{"compound": "ordered Ta₀.₅Nb₀.₅O₂", "space_group": "Cmmm, orthorhombic", "method": "SevenNet-0 (machine-learned potential)", "shear modulus (Hill average) [GPa]": 69.25, "Young's modulus (Hill average) [GPa]": 187.6}
{"compound": "In₅CuSe₈", "space_group": "F-43m, cubic", "method": "optB88-vdW", "density of states within about 0.4 eV of the Fermi level [states/eV per atom]": 0.278}
{"compound": "Lu₂PCl₂Br", "space_group": "P2/m, monoclinic", "method": "PBE+D3(BJ)", "lowest optical phonon at the zone centre (negative if imaginary) [cm⁻¹]": -52.88}
{"compound": "ordered In₀.₂₅Ga₀.₇₅Se₀.₇₅S₀.₂₅", "space_group": "P3m1, trigonal", "system": "(0001)-plane biaxial strain: -1.6%", "method": "PBE+D3(BJ)", "lattice constant a [Å]": 3.724, "lattice constant c [Å]": 16.05, "density [g/cm³]": 5.109, "mean distance to the nearest neighbour [Å]": 2.475, "shortest distance from Se to its first shell of neighbours [Å]": 2.460, "longest distance from Se to its first shell of neighbours [Å]": 2.599}
{"compound": "CsCl-type CoFe", "method": "MACE-MPA-0 (machine-learned potential)", "energy of formation [eV/atom]": -0.06}
{"compound": "Ga₂In₂P₃F₃", "space_group": "R3, rhombohedral", "method": "PET-MAD-S 1.6 (machine-learned potential)", "energy of formation [eV/atom]": -1.00}
{"compound": "MoSnS₄", "space_group": "P3m1, trigonal", "system": "at a pressure of 4 GPa", "method": "rev-vdW-DF2", "lattice constant a [Å]": 3.423, "lattice constant c [Å]": 11.12, "density [g/cm³]": 5.047, "mean distance to the nearest neighbour [Å]": 2.482}
{"compound": "NaRbHI", "space_group": "P4mm, tetragonal", "system": "uniaxially strained by -1% along [001]", "method": "DFT (PBE)", "volume [Å³/atom]": 34.9}
{"compound": "NbHf₄N₅", "space_group": "I4/mmm, tetragonal", "system": "(100)-plane biaxial strain: -2.4%", "method": "PET-OMat-S (machine-learned potential)", "volume [Å³/atom]": 11.2}
{"compound": "Re₃MoS₄Te₄", "space_group": "R3m, rhombohedral", "method": "DFT (r2SCAN)", "volume [Å³/atom]": 21.9}
{"compound": "ordered CuIn₀.₅Ga₀.₅S₂", "space_group": "I-4, tetragonal", "system": "lattice parameters set to Cu₂InGaSe₄ values", "method": "DFT (PBEsol)", "mean distance to the nearest neighbour [Å]": 2.437, "mean distance from the S site to its 4 nearest neighbours [Å]": 2.461}
{"compound": "Al₂S₃ (dialuminum trisulfide)", "space_group": "P6₁, hexagonal", "system": "at a pressure of 2 GPa", "method": "PBE0@PBE", "theoretical band gap [eV]": 4.67, "expt.": "Al2S3 (α, P61) at ambient pressure: band gap = 4.1 eV (300 K)"}
{"compound": "ordered Mg₀.₅Zn₀.₅O", "space_group": "C2/m, monoclinic", "system": "(001)-plane biaxial strain: +3%", "method": "DFT (PBEsol)", "lattice constant a [Å]": 10.25, "lattice constant b [Å]": 3.092, "lattice constant c [Å]": 5.093, "density [g/cm³]": 5.109, "mean distance to the nearest neighbour [Å]": 2.068, "shortest distance from Mg to its first shell of neighbours [Å]": 2.062}
{"compound": "ordered Ba₀.₅Sr₀.₅HfS₃", "space_group": "P-6m2, hexagonal", "method": "DFT (PBEsol)", "energy of formation [eV/atom]": -1.78}
{"compound": "ordered Zr₁.₅Ti₀.₅O₃Se", "space_group": "Pm, monoclinic", "system": "at a pressure of 12 GPa", "method": "DFT (r2SCAN)", "lattice constant a [Å]": 5.705, "lattice constant b [Å]": 3.455, "lattice constant c [Å]": 8.328, "density [g/cm³]": 5.826, "mean distance to the nearest neighbour [Å]": 2.088, "shortest distance from Ti to its first shell of neighbours [Å]": 1.887}
{"compound": "cubic zinc monoselenide", "system": "+3% biaxial strain in (001), no Poisson relaxation", "method": "MACE-MPA-0 (machine-learned potential)", "remark": "without LO-TO splitting", "top optical phonon [cm-1]": 171, "expt.": "unstrained ZnSe (zinc blende, F-43m): highest zone-centre phonon = 205 cm⁻¹ (powder, 300 K, Raman scattering)"}
{"compound": "AlN (aluminium nitride)", "space_group": "F-43m, cubic", "system": "uniaxially strained by +2.4% along [111]", "method": "DFT (PBE)", "energy relative to the unstrained cell [meV/atom]": 7.641, "uniaxial stress, positive in tension [GPa]": 9.561}
{"compound": "AlP (aluminum monophosphide)", "space_group": "P-6m2, hexagonal", "method": "DFT (PBE)", "density [g/cm³]": 2.848, "mean distance to the nearest neighbour [Å]": 2.567, "lattice constant a [Å]": 3.570, "lattice constant c [Å]": 3.061, "shortest distance from Al to another atom [Å]": 2.567, "expt.": "AlP (zincblende, F-43m): density = 2.42 g/cm³ (298 K)"}
{"compound": "BeZnS2", "space_group": "R3m", "method": "MACE-MPA-0 (machine-learned potential)", "volume [Å³/atom]": 17.3}
{"compound": "NiMnP", "space_group": "P-62m, hexagonal", "system": "(0001)-plane biaxial strain: +0.8%", "method": "DFT (PBE)", "lattice constant a [Å]": 5.905, "lattice constant c [Å]": 3.429, "density [g/cm³]": 6.955, "mean distance to the nearest neighbour [Å]": 2.272, "shortest distance from Mn to its first shell of neighbours [Å]": 2.349, "longest distance from Mn to its first shell of neighbours [Å]": 2.685}
{"compound": "VCuS₂", "space_group": "P-3m1, trigonal", "method": "MACE-MPA-0 (machine-learned potential)", "remark": "not the ground state; without LO-TO splitting", "top optical phonon [cm-1]": 307}
{"compound": "B₂NAs", "space_group": "P3m1, trigonal", "method": "DFT (PBEsol)", "remark": "doubtful: it includes the strain energy of another functional's geometry", "energy of formation [eV/atom]": 0.10}
{"compound": "ordered In₀.₅Ga₀.₅P₀.₅Sb₀.₅", "space_group": "R3m, rhombohedral", "method": "PBE+D3(BJ)", "volume [Å³/atom]": 27.5}
{"compound": "ilmenite-type zinc tin trioxide", "method": "HSE06@PBE", "theoretical band gap [eV]": 2.98, "expt.": "optical gap = 3.7 eV (at an unstated temperature, by optical absorption)"}
{"compound": "CuCo", "space_group": "P-6m2, hexagonal", "method": "DFT (PBE)", "volume [Å³/atom]": 11.5}
{"compound": "ordered W₀.₅Mo₀.₅PI", "space_group": "P-6m2, hexagonal", "method": "DFT (PBEsol)", "density of states within about 0.2 eV of the Fermi level [states/eV per atom]": 0.561}
{"compound": "rock-salt magnesium monoxide", "method": "DFT (r2SCAN)", "hole mass (harmonic mean over directions) [m_e]": 0.884}
{"compound": "VMnCa₃O₆", "space_group": "R-3c, rhombohedral", "method": "PBE+U", "lattice constant a [Å]": 9.348, "lattice constant c [Å]": 10.80}
{"compound": "InCu", "space_group": "Pm-3m, cubic", "method": "DFT (r2SCAN)", "energy of formation [eV/atom]": 0.14}
{"compound": "RbCsFCl", "space_group": "P4mm, tetragonal", "system": "+1.5% [110] uniaxial strain, lateral dimensions fixed", "method": "DFT (PBE)", "energy relative to the unstrained cell [meV/atom]": 0.528, "uniaxial stress, positive in tension [GPa]": 0.431}
{"compound": "Ru₂SrPbO₆", "space_group": "Imm2, orthorhombic", "method": "PW91", "remark": "doubtful: it includes the strain energy of another functional's geometry", "energy of formation [eV/atom]": -1.57}
{"compound": "TaPdGe", "space_group": "P4/nmm", "method": "PET-MAD-S 1.6 (machine-learned potential)", "lowest optical phonon at the zone centre (negative if imaginary) [cm⁻¹]": 87.77}